Calculated properties

RuPdGeSi [#31] by r²SCAN → volume 14.6 Å³/atom
LiYF4 [#88] by HSE06 → volume 12.0 Å³/atom [experiment: volume 11.93 Å³/atom (diffraction)]
TaHf2S4Se2 [#8] by HSE06+D3(BJ) → volume 20.9 Å³/atom
W3Se3S2Te [#8] by HSE06+D3 → volume 20.3 Å³/atom
Ca4SiGeO8 [#65] by SevenNet-l3i5 (machine-learned potential) → volume 11.5 Å³/atom
IrRhZnSi [#216] by r²SCAN → volume 12.9 Å³/atom
MgGeAsP [#24] by LDA → volume 22.6 Å³/atom
Co5Se8 [#216] by r²SCAN → volume 18.2 Å³/atom
InGaB2As4 [#1] by GGA-PBEsol (remark: doubtful: it relaxed to a cell whose proportions differ from the given one's by over 8%) → volume 18.7 Å³/atom
Sc2AsSb [#12] by HSEsol+SOC → volume 22.1 Å³/atom
VWO5 [#15] by r²SCAN → volume 14.2 Å³/atom
RbKZrCl6 [#82] by r2SCAN50 → volume 28.8 Å³/atom
TiPtO4 [#109] by MACE-MPA-0+D3(BJ) (machine-learned potential) → volume 10.9 Å³/atom
Al2In4N4SbP [Cm] by MACE-MPA-0 (machine-learned potential) → volume 18.0 Å³/atom
CsK5S6 [#38] by PET-OMAD-S (machine-learned potential) → volume 31.0 Å³/atom
Ca3Cu2O5 [#71] by r2SCAN+D4 → volume 12.0 Å³/atom
RuB [P-6m2] by SCAN+rVV10 → volume 9.9 Å³/atom
MoZnInF6 [P312] by MACE-MPA-0 (machine-learned potential) → volume 18.2 Å³/atom
Sr2Ni2SnSi3 [#8] by GGA-PBEsol → volume 19.2 Å³/atom
NbMoSe4 [#51] by optB88-vdW → volume 22.0 Å³/atom
LaInO [#129] by MACE-MPA-0 (machine-learned potential) → volume 23.8 Å³/atom
Cu2CdSnS4 [#5] by HSE06 → volume 21.5 Å³/atom
Ni2CuSn [#47] by GGA-PBEsol → volume 12.8 Å³/atom [experiment: Ni2CuSn (Fm-3m): volume 13.05 Å³/atom (diffraction)]
CdSnF6 [P4/mmm] by GGA-PBEsol → volume 19.1 Å³/atom [experiment: CdSnF6 (R-3): volume 15.06 Å³/atom (diffraction)]
Sr8Cd2In2SnSi3 [#42] by r²SCAN → volume 32.9 Å³/atom
YAgS2 [#156] by r2SCAN+D3(BJ)-ATM → volume 23.0 Å³/atom
Cu3SbSe4 [#25] by GGA-PBEsol → volume 22.3 Å³/atom [experiment: Cu3SbSe4 (I-42m): volume 22.59 Å³/atom (diffraction)]
Li4Ga4S4Te3Se [#1] by GGA-PBEsol → volume 23.4 Å³/atom
Co3Ga [#139] by r2SCAN+rVV10 → volume 11.4 Å³/atom
Na2SiN2 [#12] by GGA-PBEsol → volume 15.4 Å³/atom
K2Pb2Ge2O7 [#147] by mBEEF → volume 18.1 Å³/atom
Y4HfC4N [I4/m] by PET-OMat-S (machine-learned potential) → volume 15.2 Å³/atom